Task: estimate the optPBE-vdW result for VCuAs in P4/nmm.
Answer: average volume per atom 14.8 Å^3/atom

Task: estimate the MACE-MPA-0+D3(BJ) (machine-learned potential) result for ScSbGa₂O₆ in Pcc2.
Answer: average volume per atom 12.7 Å^3/atom

Task: estimate the r²SCAN result for B₄As₃P in Cm.
Answer: average volume per atom 13.2 Å^3/atom

Task: estimate the r²SCAN result for Au₃Pd in I4/mmm.
Answer: average volume per atom 16.8 Å^3/atom

Q: What does HSE give for ZrHf₂CN₂ in P3m1?
A: The average volume per atom is 12.0 Å^3/atom.

Task: estimate the r²SCAN result for Cr₅Re in P2/m (remark: doubtful).
Answer: average volume per atom 12.9 Å^3/atom

Task: estimate the GGA-PBEsol result for BiGaF6 in R-3.
Answer: average volume per atom 15.3 Å^3/atom

Q: What does r²SCAN give for AlB₅N₆ in P3m1?
A: The average volume per atom is 6.6 Å^3/atom.

Q: What does r²SCAN give for Li₂KAsS₄ in I4̄2m?
A: The average volume per atom is 22.4 Å^3/atom.

Q: What does PET-OMAD-S (machine-learned potential) give for Al₅ScN₆ in P3m1?
A: The average volume per atom is 11.1 Å^3/atom.

Task: estimate the PET-OMat-S (machine-learned potential) result for VTiSi₂ in Pmc2₁.
Answer: average volume per atom 14.0 Å^3/atom

Task: estimate the r2SCAN+SOC result for Al₃V₂ in C2/m.
Answer: average volume per atom 14.3 Å^3/atom

Q: What does r2SCAN+rVV10 give for InGaPSb in R3m (+3.6% uniaxial strain along [0001])?
A: The average volume per atom is 27.6 Å^3/atom.

Task: estimate the GGA-PBEsol result for CoZr₂ in I4/mmm.
Answer: average volume per atom 17.6 Å^3/atom
When CoZr2 (I4/mcm) is measured, the volume is 18.62 Å³/atom (diffraction).

Q: What does r²SCAN give for ZnCd₂BeSe₄ in R3m?
A: The average volume per atom is 24.3 Å^3/atom.

Q: What does LDA give for r-BN in R3m (-1% uniaxial strain along [11-20])?
A: The average volume per atom is 8.4 Å^3/atom.
Experiment gives unstrained BN (F-43m) a volume of 5.91 Å³/atom (diffraction).

Q: What does LDA give for Al₅Sb₃As₂ in Cm?
A: The average volume per atom is 25.8 Å^3/atom.

Q: What does GFN1-xTB (tight binding) give for SnSi₅ in I4̄m2?
A: The average volume per atom is 23.4 Å^3/atom.

Task: estimate the HSE result for InGe₂ in C2/m (remark: doubtful).
Answer: average volume per atom 21.3 Å^3/atom

Task: estimate the HISS result for Cu₂GdMg in Fm3̄m.
Answer: average volume per atom 19.2 Å^3/atom

Q: What does GGA-PBEsol give for LuCuGe in P63mc?
A: The average volume per atom is 17.2 Å^3/atom.

Q: What does HSE give for La₂MgCa in Pmm2?
A: The average volume per atom is 35.4 Å^3/atom.

Task: estimate the GGA-PBEsol result for SnInAg₄ in Amm2.
Answer: average volume per atom 18.7 Å^3/atom

Q: What does r²SCAN give for CdCaSi in F4̄3m?
A: The average volume per atom is 24.8 Å^3/atom.